Crystal  Space group  Case  Theory  Remark  Result  lab value
Pt-Ni-Cu-Al compound Pt2NiCuAl2  R3m  [1-100], [11-20] shear strain component = +4.5%  PET-OMat-S (machine-learned potential)  -  strain energy E_s 1.101 meV atom⁻¹; tangential stress 0.442 GPa  -
ordered Sn0.3Ge0.6Si0.1  R3m  -  vdW-DF2  -  DOS within ~0.2 eV of E_F 0.129 states/eV per atom  -
K3ORb3Se2  Fmm2  in the Rb3K3OTe2 lattice  r2SCAN+D3(BJ)-ATM  without LO-TO splitting  highest phonon wavenumber at q = 0 (without LO–TO splitting) 329 1/cm  -
TiAlMoNi  Cmm2  -  EAM (force field)  doubtful: the cell is unstable against strain in DFT  isotropic shear modulus μ (Hill approximation) 38.47 GPa; E_Hill 103.9 GPa; ν_VRH 0.350; speed of sound (longitudinal, polycrystalline) 5.211 km/s; transverse acoustic velocity v_T in polycrystalline form 2.500 km/s; elastic Debye temperature θ_D 335.8 K  -
Ca-Pd-Ga compound Ca2Pd3Ga  R-3m  -  SevenNet-0 (machine-learned potential)  -  volume per atom 19.2 Å³/atom  -
Li2Be2PSb  P4mm  -  HSE06  without LO-TO splitting  highest phonon wavenumber at q = 0 (without LO–TO splitting) 561 1/cm  -
Ca-Ir-Cu compound CaIrCu  Imma  -  HSE06  -  calculated band gap 0.00 eV  -
Ge4Si2W3  C222  -  AM05  -  volume per atom 14.3 Å³/atom  -
ordered YAl0.5Ga0.5O2S  I4mm  -  r²SCAN  -  volume per atom 15.0 Å³/atom  -
LiAg  R-3m  -  LDA  -  E_form -0.17 eV/atom  -
C2N2Ti3V  Cmmm  -  AM05  -  volume per atom 9.3 Å³/atom  -
silicon dioxide  P2_1/c  biaxially strained by -1.5% in the (100) plane  r²SCAN  without LO-TO splitting  highest phonon wavenumber at q = 0 (without LO–TO splitting) 1221 1/cm  unstrained SiO2 (rutile (stishovite), P42/mnm): highest zone-centre phonon 967 cm⁻¹ (Raman scattering)
ScCu2AlO4  P-3m1  -  HSE06  -  calculated band gap 3.39 eV  -
germanium(IV) sulfide  I-42d  uniaxial [110] strain of -2.4%  r²SCAN  -  length of lattice vector a 5.578 Å; unit-cell edge length c 9.178 Å; mass per unit volume 3.181 g cm⁻³; average distance from each atom to its closest neighbor 2.226 Å; minimum first-shell distance around Ge 2.226 Å; maximum distance from Ge to its first-shell neighbors 2.227 Å  unstrained GeS2 (II, I-42d): a = 5.48, c = 9.14 Å; unstrained GeS2 (phase not stated): density 3.01 g/cm³
strontium copper lead telluride (Sr2CuPbTe4)  P2/m  -  optPBE-vdW  -  DOS within ~0.2 eV of E_F 0.644 states/eV per atom  -
La-Ag compound La5Ag  P4/mmm  -  optB88-vdW  -  DOS within ~0.2 eV of E_F 1.534 states/eV per atom; isotropic shear modulus μ (Hill approximation) 14.82 GPa; E_Hill 38.51 GPa; C11 54.69 GPa; C12 18.55 GPa; C13 26.83 GPa  -